{"compound": "Fe-Ni compound Fe2Ni", "space_group": "P-3m1", "system": "under biaxial strain of -3% in the (11-20) plane", "method": "PET-OMat-S (machine-learned potential)", "V/N [Å³/atom]": 10.9}
{"compound": "Be-Hf compound Be2Hf", "space_group": "P6/mmm", "method": "HSE06", "V/N [Å³/atom]": 13.0}
{"compound": "Ti-Ir-Rh-In compound TiIrRhIn", "space_group": "I-4m2", "method": "PBEsol", "V/N [Å³/atom]": 15.3}
{"compound": "YIrGe2 (yttrium iridium germanide)", "space_group": "Cmcm", "method": "PBEsol", "V/N [Å³/atom]": 19.0}
{"compound": "Mg3Pt3Zn2", "space_group": "Immm", "system": "+1.5% biaxial strain in the (001) plane", "method": "r2SCAN", "V/N [Å³/atom]": 15.4}
{"compound": "Pt-Ni compound Pt7Ni5", "space_group": "Pmm2", "system": "under biaxial strain of -2% in the (010) plane", "method": "PET-OMat-S (machine-learned potential)", "V/N [Å³/atom]": 13.5}
{"compound": "HfBr2I2", "space_group": "Cmmm", "method": "r2SCAN+D3(BJ)", "V/N [Å³/atom]": 35.2}
{"compound": "W-Rh-Cu-Ni compound W2Rh4CuNi", "space_group": "P4/nmm", "method": "PBEsol", "V/N [Å³/atom]": 13.4}
{"compound": "C2H2N2O", "space_group": "Pnma", "system": "at p = 2 GPa", "method": "MACE-MPA-0+D3(BJ) (machine-learned potential)", "V/N [Å³/atom]": 10.5}
{"compound": "ThCr2Si2-type LaCo2Si2", "experiment": "volume 16.27 Å³/atom (diffraction)", "method": "PET-OMat-S (machine-learned potential)", "V/N [Å³/atom]": 16.1}
{"compound": "In3PAs2", "space_group": "Pm", "system": "ordered Pm structure with 44% unlike-atom pairs", "method": "HSE06", "V/N [Å³/atom]": 27.5}
{"compound": "SrPtF6 (strontium platinum fluoride)", "space_group": "Fm-3m", "system": "under biaxial strain of +4.5% in the (001) plane", "method": "PBEsol", "V/N [Å³/atom]": 21.6}
{"compound": "strontium aluminum tantalate", "space_group": "P4/mmm", "system": "P4/mmm (form 1) before relaxation", "method": "HSE06", "V/N [Å³/atom]": 11.9}
{"compound": "Ca-Pd-Zn compound Ca2PdZn2", "space_group": "Immm", "method": "PBEsol", "V/N [Å³/atom]": 21.3}
{"compound": "Ag2PdHg2Cl8 (silver palladium mercury chloride)", "space_group": "C2/m", "method": "r2SCAN+rVV10", "V/N [Å³/atom]": 25.0}
{"compound": "Ca2PdCuP2 (calcium palladium copper phosphide)", "space_group": "P-6m2", "system": "under biaxial strain of +1% in the (0001) plane", "method": "PET-OMAD-S (machine-learned potential)", "V/N [Å³/atom]": 18.9}
{"compound": "Ru-Sn compound Ru3Sn4", "space_group": "R-3m", "method": "r2SCAN", "V/N [Å³/atom]": 18.4}
{"compound": "Mg-Ag-Pb compound Mg5Ag6Pb", "space_group": "Immm", "method": "r2SCAN+SOC", "V/N [Å³/atom]": 18.8}
{"compound": "carbon disulphide", "space_group": "P42/mnm", "system": "at p = 1.5 GPa", "method": "rVV10", "V/N [Å³/atom]": 22.7}
{"compound": "Ir5Ni2Si2Ge2", "space_group": "P3m1", "method": "r2SCAN", "V/N [Å³/atom]": 14.0}
{"compound": "ordered Mg0.25Hg0.75Se", "space_group": "Fmm2", "method": "SevenNet-l3i5 (machine-learned potential)", "V/N [Å³/atom]": 30.1}
{"compound": "MgAgCl3", "space_group": "R-3", "method": "PET-OMAD-S (machine-learned potential)", "V/N [Å³/atom]": 21.6}
{"compound": "ordered CuIn0.5Al0.5S1.5Te0.25Se0.25", "space_group": "P1", "system": "at p = 1.5 GPa", "method": "r2SCAN", "V/N [Å³/atom]": 20.7}
{"compound": "CSe", "space_group": "Pnma", "method": "r2SCAN+D3(BJ)", "V/N [Å³/atom]": 27.0}
{"compound": "ordered InGaTe1.5Se1.5", "space_group": "Cm", "method": "PBEsol+D3", "V/N [Å³/atom]": 28.1}
{"compound": "ZrWN2 (zirconium tungsten nitride)", "space_group": "P-6", "system": "under biaxial strain of -3% in the (0001) plane", "method": "r2SCAN", "V/N [Å³/atom]": 11.3}
{"compound": "PtSeTe", "space_group": "P63mc", "method": "r2SCAN+D3(BJ)", "V/N [Å³/atom]": 23.2}
{"compound": "Ba2DyBiO6 (barium dysprosium bismuth oxide)", "space_group": "Fm-3m", "experiment": "volume 15.81 Å³/atom (diffraction)", "method": "PBEsol", "V/N [Å³/atom]": 15.8}
{"compound": "Ru-Pt-Cu-Al compound RuPtCuAl", "space_group": "F-43m", "method": "rVV10", "V/N [Å³/atom]": 14.5}
{"compound": "VWTi2C4 (vanadium tungsten titanium carbide)", "space_group": "R-3m", "method": "r2SCAN", "V/N [Å³/atom]": 9.9}
{"compound": "gallium(III) nitride", "space_group": "Fmm2", "experiment": "GaN (P63mc): volume 11.52 Å³/atom (diffraction)", "method": "rev-vdW-DF2", "V/N [Å³/atom]": 13.8}
{"compound": "LaY2O4I", "space_group": "P4/mmm", "method": "MACE-MPA-0 (machine-learned potential)", "V/N [Å³/atom]": 19.4}